Y3SbTe6 (C2/m) was studied in r2SCAN+rVV10, where its magnetic moment per atom equals 0.00 μB/atom.
Within r2SCAN meta-GGA, NaBO2 (No. 167) is found to have a formation energy per atom of -2.44 eV/atom. As measured, it has a formation enthalpy of -977 kJ/mol (298 K).
Within r2SCAN meta-GGA, Mg8Cu2AgIn3 (No. 123) is found to have an average volume per atom of 19.8 Å³/atom.
The (001) surface of BaSrPdO3 (No. 70) was studied in r2SCAN+rVV10, where its ionization energy equals 2.67 eV.
Within r2SCAN meta-GGA, Cs2SrSnO3 (P21/m) is found to have a crystal density of 4.88 g/cc, an E_hull (compound itself excluded from the hull) of -11 meV per atom and a cohesive energy per atom of 4.08 eV/atom.
Within r2SCAN meta-GGA, RbTeO3 (Fm-3m) is found to have a shear modulus of elasticity of 86 GPa and a Young modulus of 215 GPa.
Within r2SCAN meta-GGA, MgOsSe4 (No. 33) is found to have a magnetic moment per atom of 0.00 μB/atom.
Within r2SCAN meta-GGA, cubic Laves phase LuCo2 (No. 227) (spin polarization neglected) is found to have an average volume per atom of 14.0 Å³/atom. When LuCo2 (Fd-3m) is measured, the volume is 15.06 Å³/atom (diffraction).
CsTl3Sn4S6 (No. 4) was studied in r2SCAN meta-GGA, where its optical dielectric constant calculated with r2SCAN equals 8.28.
Li2AgSb (No. 216) was studied in r2SCAN meta-GGA, where its formation energy per atom equals -0.51 eV/atom.
The (001) surface of LiHfO(AsO4) (No. 62) was studied in r2SCAN meta-GGA, where its ionization energy equals 6.22 eV.
Within r2SCAN meta-GGA, CdZnGe2AsP3 (No. 1) is found to have a magnetic moment per atom of 0.00 μB/atom.